DFT results

With r2SCAN meta-GGA, we obtain for the Zr5Al3C(0001) surface (space group P6_3/mcm) a surface energy of 1.93 J/m².
With r2SCAN+rVV10, we obtain for ordered In0.5Ga0.25Al0.25N (space group R3m) a volume of 13.1 Å³ per atom.
With HSEsol, we obtain for Mg3Zn8AlTe12 (space group P1) a theoretical band gap of 1.15 eV.
With r2SCAN meta-GGA, we obtain for Ba2CaO3 (space group P-3m1) a net moment of 0.00 μB per atom.
Calculations on chalcopyrite ZnSiAs2 with HSE06 hybrid DFT yield a theoretical least direct gap of 1.77 eV. Measurements on it find a smallest direct gap of 2.13 eV (chalcopyrite, 300 K, A transition, pseudodirect material).
With HSE06+D3, we obtain for BTe (space group C2/m) a theoretical band gap of 1.82 eV.
With r2SCAN+U, we obtain for Mn4Sb2O9 (space group P3c1) a volume of 11.7 Å³ per atom.
Calculations on LaOs2B2 (space group Fddd) with r2SCAN meta-GGA yield a density of 11.68 g/cm³, an energy above competing phases of -68 meV/atom, a cohesive energy of 7.03 eV/atom and a states at Fermi level of 0.31 per eV per atom.
Calculations on Al12Zr35N25 (space group C2/m) with DFT (PBEsol) yield a bulk modulus of 188 GPa.
With r2SCAN+rVV10, we obtain for ZrGeTe (space group P4/nmm) (spin polarisation off) a volume of 22.8 Å³ per atom. As measured, ZrGeTe (P4/nmm) has a volume of 21.42 Å³/atom (diffraction).
Calculations on the Ti2GaGeC(011) surface (space group Pnma) with r2SCAN meta-GGA yield a work function of 4.04 eV.
With r2SCAN+rVV10, we obtain for Au2SiS3 (space group Cmce) a density of 5.79 g/cm³, an energy above competing phases of 85 meV/atom and a cohesive energy of 3.93 eV/atom.
Calculations on bilayer ruthenate Ca3Ru2O7 with r2SCAN meta-GGA yield a density of 4.97 g/cm³, an energy above competing phases of 7 meV/atom, a cohesive energy of 5.49 eV/atom and a states at Fermi level of 0.30 per eV per atom.
Calculations on PaNF (space group R-3m) with HSE06 hybrid DFT yield a theoretical band gap of 0.67 eV.
Calculations on La2MgTeSe3 (space group Pnma) with r2SCAN meta-GGA yield a shear modulus of 12 GPa and a Young's modulus of 33 GPa.
Calculations on Ti3WN6 (space group Fdd2) with r2SCAN meta-GGA yield a net moment of 0.00 μB per atom.